DFT results

- Al₄Co₃Rh [Im3̄m]: LAK average DOS within approximately ±0.2 eV of the Fermi level 0.341 states/eV per atom
- Co₂InNi [I4/mmm], -1.2% biaxial strain in the (001) plane: rVV10 average DOS within approximately ±0.2 eV of the Fermi level 1.331 states/eV per atom, avg. Fermi velocity v_F 2.256 10⁵ m/s, spin polarisation in the vicinity of the Fermi level -72.95 %, maximum local spin moment 1.473 μB, energy relative to the unstrained structure 2.210 meV atom⁻¹, avg. in-plane stress (+ = tension) -2.256 GPa
- CeH₆La [R3̄m]: WC average DOS within approximately ±0.2 eV of the Fermi level 1.079 states/eV per atom, spin polarisation in the vicinity of the Fermi level 98.48 %, maximum local spin moment 0.877 μB
- tantalum nitride [P6₃/mmc]: optB86b-vdW average DOS within approximately ±0.2 eV of the Fermi level 0.253 states/eV per atom, avg. Fermi velocity v_F 4.852 10⁵ m/s
- CN₂Ti₃ [P3̄m1], +1.6% biaxial strain in the (0001) plane: r2SCAN average DOS within approximately ±0.2 eV of the Fermi level 0.382 states/eV per atom
- D019 Ti3Ga [P63/mmc]: r2SCAN (remark: doubtful) average DOS within approximately ±0.2 eV of the Fermi level 0.642 states/eV per atom
- Hf4Al2CN [P-3m1]: rev-vdW-DF2 average DOS within approximately ±0.2 eV of the Fermi level 0.370 states/eV per atom
- AgPbSi [P6₃/mmc]: PBEsol (remark: doubtful) average DOS within approximately ±0.2 eV of the Fermi level 0.374 states/eV per atom
- Ge4C [I-4m2]: revTPSS average DOS within approximately ±0.2 eV of the Fermi level 0.093 states/eV per atom
- Ge₂LaRu₂ [I4/mmm], +1% biaxial strain in the (110) plane: SCAN average DOS within approximately ±0.2 eV of the Fermi level 0.439 states/eV per atom
- Cu₃Pd [Pm3̄m], on the lattice of PdAu3: r2SCAN+rVV10 average DOS within approximately ±0.2 eV of the Fermi level 0.376 states/eV per atom, avg. Fermi velocity v_F 7.392 10⁵ m/s
- lead iron tantalate [Pmm2], +2% biaxial strain in the (010) plane: PBEsol (remark: not the ground state) average DOS within approximately ±0.2 eV of the Fermi level 0.181 states/eV per atom, spin polarisation in the vicinity of the Fermi level -50.53 %, maximum local spin moment 3.669 μB; vs experiment: unstrained Pb2FeTaO6 (alloy, R3m): ordered moment 3.08 μB (for Fe, 10 K, neutron powder diffraction)
- ruthenium [Fm3̄m]: r2SCAN average DOS within approximately ±0.2 eV of the Fermi level 1.038 states/eV per atom, avg. Fermi velocity v_F 7.077 10⁵ m/s
- CoCuTi₂ [P4/mmm], +0.5% biaxial strain in the (100) plane: PBEsol average DOS within approximately ±0.2 eV of the Fermi level 1.267 states/eV per atom, avg. Fermi velocity v_F 2.385 10⁵ m/s, spin polarisation in the vicinity of the Fermi level 0.74 %, energy relative to the unstrained structure 0.126 meV atom⁻¹, avg. in-plane stress (+ = tension) 0.451 GPa
- NbSi₂Ti [Cmmm]: BLYP (remark: doubtful) average DOS within approximately ±0.2 eV of the Fermi level 0.558 states/eV per atom
- antiperovskite Sc3AlC [Pm-3m]: PBEsol average DOS within approximately ±0.2 eV of the Fermi level 0.224 states/eV per atom
- Re₂TaTi [Pmmm], +2% biaxial strain in the (010) plane: PBEsol average DOS within approximately ±0.2 eV of the Fermi level 0.514 states/eV per atom, energy relative to the unstrained structure 14.48 meV atom⁻¹, avg. in-plane stress (+ = tension) 7.533 GPa
- InPbSi [P63/mmc], at 1.5 GPa: SCAN average DOS within approximately ±0.2 eV of the Fermi level 0.401 states/eV per atom
- Cd₂Li₄PbSn [R3̄m]: PBEsol average DOS within approximately ±0.2 eV of the Fermi level 0.331 states/eV per atom
- YRh2 [Fd-3m]: PBE average DOS within approximately ±0.2 eV of the Fermi level 0.557 states/eV per atom
- PbSe₃Si [R3m], +1.6% biaxial strain in the (0001) plane, other dimensions held: LDA average DOS within approximately ±0.2 eV of the Fermi level 0.268 states/eV per atom
- ordered PtNiGe₀.₅Si₁.₅ [Pm], +0.75% uniaxial strain along [100]: WC average DOS within approximately ±0.2 eV of the Fermi level 0.260 states/eV per atom
- copper gallium oxide [I4mm], at 12 GPa: r2SCAN+D3(BJ) (remark: doubtful: the average over energy may be far from the value at the Fermi level itself, and can even change the other way) average DOS within approximately ±0.2 eV of the Fermi level 0.262 states/eV per atom
- Ag₄PSbSr [R3m]: PBE average DOS within approximately ±0.2 eV of the Fermi level 0.149 states/eV per atom
- IrRh₂Sn [I4/mmm]: PBEsol average DOS within approximately ±0.2 eV of the Fermi level 1.182 states/eV per atom, avg. Fermi velocity v_F 2.181 10⁵ m/s
- TiW2 [I4/mmm]: PBEsol average DOS within approximately ±0.2 eV of the Fermi level 0.977 states/eV per atom, avg. Fermi velocity v_F 4.252 10⁵ m/s
- palladium diselenide [P3̄m1], on the lattice of PdTe2: rev-vdW-DF2 average DOS within approximately ±0.2 eV of the Fermi level 0.463 states/eV per atom, avg. Fermi velocity v_F 3.828 10⁵ m/s, polarization-averaged intraband plasma energy 3.118 eV, ħω_p,ab 3.275 eV, ω_p ∥ c 2.775 eV, direction-averaged resistivity scaling figure of merit (ρ_0λ) 21.60 10⁻¹⁶ Ω m²
- rock-salt ScAs [Fm-3m]: PBE average DOS within approximately ±0.2 eV of the Fermi level 0.136 states/eV per atom, polarization-averaged intraband plasma energy 2.896 eV, direction-averaged resistivity scaling figure of merit (ρ_0λ) 41.85 10⁻¹⁶ Ω m²
- orthorhombic platinum silicide, -3.6% biaxial strain in the (001) plane: r2SCAN (remark: doubtful: the k-mesh, or the interpolation on it, may be too coarse) average DOS within approximately ±0.2 eV of the Fermi level 0.227 states/eV per atom
- O₂PrSTi [P4/mmm]: PBE (remark: not the ground state) average DOS within approximately ±0.2 eV of the Fermi level 1.549 states/eV per atom, spin polarisation in the vicinity of the Fermi level 82.09 %, maximum local spin moment 2.189 μB
- HfNbO₄ [R3̄m]: RPBE+U average DOS within approximately ±0.2 eV of the Fermi level 1.024 states/eV per atom
- Co₃Cu₃FeNb [P4̄m2], -1.2% uniaxial strain along [001]: PBEsol average DOS within approximately ±0.2 eV of the Fermi level 0.596 states/eV per atom, spin polarisation in the vicinity of the Fermi level -66.49 %, maximum local spin moment 2.811 μB, energy relative to the unstrained structure 0.873 meV atom⁻¹, uniaxial stress (tension positive) -1.870 GPa